With DFT (r2SCAN), we obtain for InAl₃P₂As₂ (space group R3m) (P = 6 GPa) an εs of 10.1.
Calculations on CsBrF₂ (space group Pnnm) (P = 2 GPa) with DFT (r2SCAN) yield a computed minimum direct energy gap of 4.039 eV.
Calculations on Pd (space group Fm-3m) (+0.8% uniaxial strain along [111]) with hybrid DFT (HSE06) yield a cell volume per atom of 14.9 Å3/atom. When unstrained Pd (Fm-3m) is measured, the volume is 14.75 Å³/atom (diffraction).
With WC, we obtain for In₃AlN₃Sb (space group P3m1) a computed band gap of 0.00 eV.
Calculations on In₄AlBi₃Sb₂ (space group C2) with DFT (LDA) (remark: doubtful: it includes the strain energy of another functional's geometry) yield an E_f of -0.01 eV atom⁻¹.
Calculations on W₂Cr₃Mo (space group Amm2) with DFT-PBEsol yield an E_f of 0.08 eV atom⁻¹.
Calculations on YHf₂TaO₈ (space group I4̄m2) (in the YGe₂TaO₈ lattice) with hybrid DFT (HSE06) yield a computed band gap of 5.07 eV.
Calculations on Sn2HfSiO8 (space group C2/m) with DFT-PBEsol yield an εs of 30.6.